DFT results

compound & space group & system & experiment & theory & remark & result \\
\hline
MgCdS2 & R3m & - & - & HSE06+D3 & - & enthalpy of formation -1.1 eV per atom \\
Ni2SbAs & P-6m2 & spin-orbit: if heavy & - & the Boltzmann equation for a metal (on r²SCAN's electron-phonon coupling, with PBEsol's spin-orbit correction) & - & phonon contribution to the electrical resistivity at 300 K 13.58 uOhm cm; lowest principal value of ρ$_e$-ph at 300 K from r2SCAN with any correction for spin-orbit interaction 11.91 uOhm cm; ratio of worst-direction to best-direction resistivity in r2SCAN, after any SOC correction 1.59; r2SCAN electron mean free path at 300 K, including any spin-orbit correction 8.2 nm; Drude momentum relaxation time of electrons at 300 K in r2SCAN, with any spin-orbit coupling correction included 10.3 fs; r2SCAN square-wire resistivity ρ (w = 8 nm, T = 300 K, any SOC correction included) 23.6 uOhm cm \\
Hg$_3$Ag$_2$Ge$_3$S$_6$ & I$\bar{4}$m2 & - & - & r²SCAN+rVV10 & - & E$_p$,mid/E$_p$,max of the three principal plasma energies 1; flat-surface solar absorptance 56 %; visible light transmission (VLT) at 200 nm film thickness 0.00 %; −Re(ε)/Im(ε) at a wavelength of 555 nm 0.00; R(555 nm) 26 %; absolute reflectance anisotropy between polarizations at 555 nm 6 points \\
ordered Hf$_{0.5}$Ti$_{0.5}$C & R$\bar{3}$m & - & - & DFT-r2SCAN & - & rms Fermi velocity 7.12 10⁵ m/s; plasma frequency for light polarized along a 3.74 eV; plasma frequency along the b axis 3.74 eV; ω$_p$,c 3.89 eV \\
AlGaO$_3$ & P6$_3$/mmc & - & AlGaO3 (alloy, R-3c): band gap 6.45 eV (film, XPS energy-loss onset) & DFT-HSE06 & - & calculated smallest valence-to-conduction band separation at the same k-point 5.10 eV; calculated band gap with SOC 5.10 eV; mass density 5.07 g/cm³; energy relative to the most stable decomposition products 52 meV/atom \\
NpRb$_2$O$_4$ & I4/mmm & temperature: 300 & - & Boltzmann equation in r²SCAN+U & without scattering by spins & r2SCAN+U BTE lattice thermal conductivity κ$_{lat}$ at 300 K, averaged over x, y and z 4.20 W/mK; r2SCAN+U phonon thermal conductivity at 300 K in the direction of poorest heat conduction 1.85 W/mK; κ$_L$,max/κ$_L$,min (r2SCAN+U, 300 K) 2.9 \\
Bi2Sn2Se5 & P-3m1 & - & - & DFT-HSE06 & - & calculated smallest valence-to-conduction band separation at the same k-point 0.72 eV \\
K$_3$Nb$_3$O$_{12}$B$_2$ & P31m & - & - & DFT-r2SCAN & - & enthalpy of formation -2.7 eV per atom \\
thoreaulite (Ta$_2$SnO$_6$) & - & wavelength: 532 & - & HSE06 with independent particles, at 532 nm & - & HSE06 refractive index at 532 nm (for photon energies below the direct gap) 2.34; optical birefringence at λ = 532 nm calculated from HSE06 bands (provided ħω is below the direct bandgap) 0.169 \\
BPH$_4$ & Pmmn & - & - & r²SCAN+rVV10 & - & bulk modulus K 18 GPa \\
LiTi4Ru6SnSb3 & R3m & - & - & r²SCAN+rVV10 & - & cell volume per atom 16 Å3/atom \\
MgAl$_2$S$_4$ (magnesium thioaluminate) & Fd$\bar{3}$m & start: r²SCAN & MgAl2S4 (Pnma): band gap 4.14 eV (single crystal, 300 K, optical energy gap) & GW (G₀W₀@r²SCAN) & - & calculated energy gap 4.2 eV \\
Hf$_2$SeS$_2$ & P3m1 & - & - & r²SCAN, for the best-conducting or the mean polarisation & above a zero of ε1 at 1.60 eV that is too damped to count & lowest plasmon excitation energy (polarization-averaged or polarized along the best-conducting direction) 20.53 eV \\
LiCr2Te4 & Fd-3m & - & - & DFT-r2SCAN & - & enthalpy of formation -0.6 eV per atom \\
orthorhombic zinc germanium nitride & Pna2$_1$ & - & band gap 3.3 eV (orthorhombic, direct), band gap 3.4 eV (photoluminescence) & DFT-HSE06 & - & calculated smallest valence-to-conduction band separation at the same k-point 3.21 eV; calculated band gap with SOC 3.21 eV \\
BeYSi & P6$_3$/mmc & - & - & DFT-r2SCAN & - & cell volume per atom 18 Å3/atom \\